DFT results

We ran r2SCAN meta-GGA on Y3O3SCl (R-3m, no. 166) and found that its formation energy from the elements is -3.49 eV/atom.

When CsMoTeO6 (C2, no. 5) is calculated with r2SCAN meta-GGA, the volumetric mass density is 5.13 g/cm^3, the formation energy with respect to competing phases is 22 meV atom⁻¹ and the cohesive energy is 4.62 eV/atom.

When the point defect H_i in intermetallic LaNdThAl6 (P-6m2, no. 187) is calculated with r2SCAN meta-GGA (remark: 4f moments left out), the interstitial hydrogen binding energy is 0.51 eV, the relaxation volume of one H interstitial is -1.5 Å3 and the change in total magnetization of the cell upon insertion of one H atom is 0.00 μ_B.

We ran DFT (PBEsol) on intermetallic LuPa9 (P4/nmm, no. 129) and found that its atomic volume is 23.9 Å^3/atom.

When niobium nitride (Nb4N5) (I4/m, no. 87) is calculated with r2SCAN meta-GGA, the volumetric mass density is 7.24 g/cm^3, the formation energy with respect to competing phases is 26 meV atom⁻¹, the cohesive energy is 6.75 eV/atom and the density of states at the Fermi level is 0.20 per eV per atom.

We ran a hydrogen-like model (on r²SCAN's band mass) on the point defect B_Si in 4H-silicon carbide (P63mc, no. 186) (remark: a hydrogen-like estimate) and found that its defect acceptor level above the valence band edge is 0.16 eV and its deepest defect level measured from the nearest band edge is 0.16 eV.

We ran HSE06 hybrid DFT on Cu2Si2S5 (C2, no. 5) and found that its theoretical band gap is 3.00 eV.

When La7Ac2In3N3 (Cmmm) is calculated with DFT (PBE), the magnetization M is 0.00 μ_B/atom.

We ran r²SCAN+rVV10 on strontium tin sulfide (Sr3Sn4S7) (Cm, no. 8) and found that its atomic volume is 26.2 Å^3/atom.

When intermetallic Pd2Pt3Ga (P63/mcm, no. 193) is calculated with r2SCAN meta-GGA, the formation energy from the elements is -0.33 eV/atom.

When HgSb2O6 (P-31m, no. 162) is calculated with optB86b-vdW, the formation energy from the elements is -1.22 eV/atom.

When cesium palladium bismuth antimonide (CsPd2BiSb) (I4mm, no. 107) is calculated with DFT (PBE), the atomic volume is 32.0 Å^3/atom.

When a (0001)-oriented surface of intermetallic BaThIr7 (R-3m, no. 166) is calculated with DFT (PBE), the work function is 2.25 eV.

We ran r2SCAN meta-GGA on intermetallic ScRh4Tl4 (R-3m, no. 166) and found that its atomic volume is 19.0 Å^3/atom.

We ran HSE06 hybrid DFT on SrCrO4 (I41/a) and found that its theoretical band gap is 3.84 eV. Experimentally, SrCrO4 (P21/c) has a band gap of 2.44 eV (powder, UV-visible diffuse reflectance).

We ran r²SCAN+rVV10, against HSE06's band edges on the point defect Li_Be in Be3Te2Br2 (I-42d, no. 122) and found that its acceptor transition level of the dopant relative to the valence-band maximum is 0.69 eV and its deepest defect level measured from the nearest band edge is 0.69 eV.